First-principles data

Ti2VO4 in Fdd2, u: 7.0, double counting: following, bands: r2scan, kelvin: 600
functional: r2SCAN+DMFT at 600 K with U = 7 eV, paramagnetic
charge gap of the paramagnetic DMFT solution: 0.0 eV
largest long-time local moment (z component, paramagnetic DMFT): 2.44 μ_B
max. local √⟨m_z²⟩ (DMFT): 2.66 μ_B

L21 Co2FeAl
functional: r2SCAN+DMFT at 600 K with a fixed double counting, paramagnetic
charge gap of the paramagnetic DMFT solution: 0.0 eV
max. local √⟨m_z²⟩ (DMFT): 2.77 μ_B
largest long-time local moment (z component, paramagnetic DMFT): 2.55 μ_B

cubic Ta6Fe16Ge7 in Fm-3m, No. 225
functional: r2SCAN+DMFT at 600 K with a fixed double counting, paramagnetic
charge gap of the paramagnetic DMFT solution: 0.0 eV
equal-time local moment from DMFT: 1.878 μ_B
long-lived local magnetic moment (DMFT): 0.64 μ_B

Ho2Ta2C3 in C2/m
functional: PBEsol+DMFT at 600 K with a fixed double counting, paramagnetic
remark: 4f levels left out; 4f moments left out
charge gap of the paramagnetic DMFT solution: 0.0 eV
mass enhancement m*/m from DFT+DMFT: 1.03
electronic specific heat coefficient γ per formula unit from dynamical mean-field theory: 8.8 mJ/(mol K²)
equal-time local moment from DMFT: 1.617 μ_B
long-lived local magnetic moment (DMFT): 0.01 μ_B

tetragonal spinel CuCr2O4, double counting: fixed, bands: pbesol, kelvin: 600
functional: PBEsol+DMFT at 600 K with a fixed double counting, paramagnetic
remark: perhaps too narrow
charge gap of the paramagnetic DMFT solution: 0.88 eV

monoclinic Zr2Mo2C3 in C2/m, No. 12
functional: PBEsol+DMFT at 600 K with a fixed double counting, paramagnetic
charge gap of the paramagnetic DMFT solution: 0.0 eV
mass enhancement m*/m from DFT+DMFT: 1.08
electronic specific heat coefficient γ per formula unit from dynamical mean-field theory: 8.6 mJ/(mol K²)
max. local √⟨m_z²⟩ (DMFT): 1.74 μ_B
largest long-time local moment (z component, paramagnetic DMFT): 0.13 μ_B

westerveldite (FeAs)
functional: PBEsol+DMFT at 600 K with a fixed double counting, paramagnetic
charge gap of the paramagnetic DMFT solution: 0.0 eV
mass enhancement m*/m from DFT+DMFT: 2.00
electronic specific heat coefficient γ per formula unit from dynamical mean-field theory: 16.7 mJ/(mol K²)
max. local √⟨m_z²⟩ (DMFT): 1.85 μ_B
long-lived local magnetic moment (DMFT): 0.71 μ_B
expt.: band gap = 0 eV (metallic, no gap)

tetragonal Mn5GeB2 in I4/mcm, No. 140
functional: PBEsol+DMFT at 600 K with a fixed double counting, paramagnetic
charge gap of the paramagnetic DMFT solution: 0.0 eV
max. local √⟨m_z²⟩ (DMFT): 2.51 μ_B
long-lived local magnetic moment (DMFT): 1.66 μ_B